* Ga<sub>2</sub>CrS<sub>4</sub> (C2/m): r2SCAN+rVV10 formation energy from the elements -0.84 eV/atom
* eulytite (bismuth orthosilicate): HSE06 computed band-gap energy 5.33 eV; vs experimental value: optical gap = 4.35 eV (single crystal, transmission cut-off wavelength)
* Sr<sub>2</sub>LaMoO<sub>5</sub>N (Cmc2<sub>1</sub>), oxygen on the nitrogen site: r2SCAN, against HSE06's band edges position of the defect's donor level below E<sub>CBM</sub> 1.51 eV, acceptor level position above E<sub>v</sub> 3.70 eV, ionisation energy of the defect's deepest level with respect to the closer band edge 1.51 eV
* BiTaSe<sub>2</sub> (P-6m2): r2SCAN+rVV10 V/N 23.9 Å^3/atom
* LiMo<sub>2</sub>N<sub>3</sub> (P6<sub>3</sub>22): HSE06 computed E<sub>g</sub>^dir 0.82 eV
* SrLaInS<sub>4</sub> (Pnma): r2SCAN+rVV10 B<sub>0</sub> 63 GPa
* OsSbS (P21/c): r2SCAN+rVV10 B<sub>0</sub> 165 GPa
* Mg<sub>2</sub>Ga<sub>2</sub>Se<sub>3</sub>S<sub>2</sub> (P-3m1): HSE06+D3 computed band-gap energy 1.78 eV
* Zn<sub>6</sub>Sc<sub>5</sub>N<sub>9</sub> (R-3m): r2SCAN density 5.38 g cm⁻³, ΔE vs. competing phases 23 meV per atom, cohesive energy of the solid 4.68 eV/atom
* CdZn<sub>2</sub>SiAs<sub>2</sub>S<sub>2</sub> (P-4m2): r2SCAN density 4.60 g cm⁻³, ΔE vs. competing phases 46 meV per atom, cohesive energy of the solid 3.09 eV/atom
* Cs<sub>2</sub>MnSe<sub>2</sub> (P4<sub>2</sub>/m): HSE06 computed E<sub>g</sub>^dir 2.79 eV
* Na<sub>2</sub>Li<sub>9</sub>CuV<sub>12</sub>O<sub>36</sub> (C2): r2SCAN net spin moment 0.00 μB/atom
* Yb<sub>2</sub>LuTaO<sub>6</sub> (P2<sub>1</sub>/c): r2SCAN formation energy from the elements -3.45 eV/atom
* Re<sub>23</sub>OsAl<sub>24</sub>Si<sub>24</sub> (Amm2), compare: mixture: PBEsol against the same mixture relaxed again ΔE vs. competing-phase mixture (PBEsol) 49 meV per atom
* CoCdGe (P4/nmm): r2SCAN computed band-gap energy 0.00 eV
* ReMn<sub>7</sub>Co<sub>16</sub>Si<sub>8</sub> (Fm-3m): r2SCAN (remark: the magnetic order is undecided) maximum on-site magnetic moment 3.17 Bohr magnetons, saturation magnetic polarisation J<sub>s</sub> 1.32 T, Fermi-level spin polarization magnitude 100 %